## rhombohedral PbHfO3 (lead hafnium oxide) in R3m, No. 160, at 10 gigapascals
DFT-HSE06 results
computed direct band gap: 4.011 eV
experiment: PbHfO3 (perovskite, Pbam) at ambient pressure: band gap = 3.4 eV (optical measurement)

## tetragonal NbVF6 in I4/mmm, No. 139, -0.5% axial strain in the [110] direction
DFT-HSE06 results
volume per atom: 16.5 Å³/atom

## trigonal Pd2Ga3 in P-3m1, No. 164
SG4 results
ΔEf: -0.57 eV/atom

## GeSi2 in I41/amd, -2% uniaxial strain along [100]
PET-OMat-S (machine-learned potential) results
mean κ_lat (T = 300 K): 61.39 W m-1 K-1
lattice thermal conductivity κ⊥ (normal to c) at 300 K: 70.41 W m-1 K-1
c-axis phonon thermal conductivity κph at T = 300 K: 43.37 W m-1 K-1
isotopically pure lattice thermal conductivity κ_pure at 300 K, averaged over x, y and z: 71.01 W m-1 K-1

## tetragonal Nb4N5 in I4/m, No. 87, (001) biaxial strain, ε = -0.8%
DFT-r2SCAN results
volume per atom: 11.1 Å³/atom
experiment: unstrained Nb4N5 (I4/m): volume = 11.28 Å³/atom (diffraction)

## orthorhombic ordered TaSi0.5Ge0.5 in Cmmm, No. 65
r2SCAN-L results
volume per atom: 16.3 Å³/atom

## trigonal SrRuIrSe6 in P312, No. 149
SevenNet-l3i5 (machine-learned potential) results
ΔEf: -0.51 eV/atom

## cubic PtPd6Ag in Fm-3m, No. 225
SevenNet-l3i5 (machine-learned potential) results
lowest Γ-point phonon frequency excluding acoustic modes (imaginary reported as negative): 74.41 1/cm

## HfZr4WN6 in P3m1
DFT-PBEsol results
volume per atom: 11.4 Å³/atom

## orthorhombic CaCdO2 in Pnma, No. 62
DFT-PBEsol results
computed band gap: 0.75 eV
experiment: Cd0.5Ca0.5O (alloy, Fm-3m): optical gap = 2.83 eV

## Au2SnSb in R-3m
DFT-PBEsol results
volume per atom: 22.5 Å³/atom

## CaCu5-type SrPt5, (10-10) biaxial strain, ε = -2.4%
DFT-PBEsol results
lowest Γ-point phonon frequency excluding acoustic modes (imaginary reported as negative): 63.88 1/cm

## trigonal SnGe4C7 in P3m1, No. 156
DFT-PBEsol results
volume per atom: 11.3 Å³/atom

## tetragonal Al3N2Sb in I-4m2, No. 119
HISS results
remark: without LO-TO splitting
ω_max(Γ): 759 1/cm

## trigonal Sc2YAl3N6 in P3m1, No. 156
r2SCAN+rVV10 results
volume per atom: 10.3 Å³/atom

## hexagonal TiC (titanium(IV) carbide) in P-6m2, No. 187
DFT (LDA) results
ΔEf: -0.27 eV/atom
experiment: TiC (Fm-3m): formation enthalpy = -184.1 kJ/mol, or -0.954 eV/atom (298.15 K, oxygen bomb calorimetry)